Calculated properties

compound  space group  case  method  remark  theoretical QP gap at the G0W0 level [eV]  lab value
rhombohedral Al4C3  R-3m, no. 166  -  G0W0 from r2SCAN  -  2.41  band gap 2.0 eV (approximate value)
Zn2TeS  P-4m2, no. 115  -  G0W0 from r2SCAN  -  2.28  ZnS0.5Te0.5 (alloy): band gap 2.36 eV
spinel Ga2ZnO4  Fd-3m, no. 227  -  G0W0 from r2SCAN  -  4.98  -
Zr2Se3S3  Pm  -  G0W0 from r2SCAN  -  1.58  -
CdAg2SiTe2S2  C2, no. 5  -  G0W0 from r2SCAN  -  1.75  -
cubic PbHfO3  Pm-3m  -  G0W0 from r2SCAN  -  3.72  PbHfO3 (perovskite, Pbam): band gap 3.4 eV (optical measurement)
MoYN3  C2/c, no. 15  -  G0W0 from r2SCAN  -  3.12  -
VCa3N3  Cmcm, no. 63  atoms: as cut  G0W0 from r2SCAN  -  1.67  -
AlScCO  P6_3mc, no. 186  -  G0W0 from r2SCAN  -  2.58  -
Bi2PrO4Cl  P4/mmm, no. 123  -  G0W0 from r2SCAN  4f levels left out  2.59  -
CdI2-type ZrSe2  -  -  G0W0 from r2SCAN  -  1.21  band gap 1.18 eV
AuBr  P42/ncm  -  G0W0 from r2SCAN  -  2.81  -
Ge4Te3Se  P2/c, no. 13  -  G0W0 from r2SCAN  -  0.52  -
As4Te3Se3  Cm, no. 8  -  G0W0 from r2SCAN  -  0.54  As2Se1.5Te1.5 (alloy, amorphous): optical gap 0.94 eV (optical absorption edge)
cubic Lu2O3  -  -  G0W0 from r2SCAN  -  5.90  band gap 5.5 eV (optical edge)
beta-GaNaO2  -  atoms: as cut  G0W0 from r2SCAN  -  5.83  -
Bi2TbO4Cl  P4/mmm, no. 123  -  G0W0 from r2SCAN  4f levels left out  2.82  -
Bi2OSe2  P4/nmm, no. 129  -  G0W0 from r2SCAN  -  1.22  -
scheelite-type ZrGeO4  -  -  G0W0 from r2SCAN  -  6.33  -
CsK2HoP2O8  P-3m1, no. 164  -  G0W0 from r2SCAN  4f levels left out  8.43  -
pyrochlore Pt2Y2O7  -  -  G0W0 from r2SCAN  -  3.14  -
SiSe2  I-42d  atoms: as cut  G0W0 from r2SCAN  -  3.90  SiSe2 (phase not stated): band gap 2.4 eV
MgBi2Te4  R-3m, no. 166  -  G0W0 from r2SCAN  -  1.12  -
PbCa2Si3O9  P-1, no. 2  -  G0W0 from r2SCAN  -  7.08  -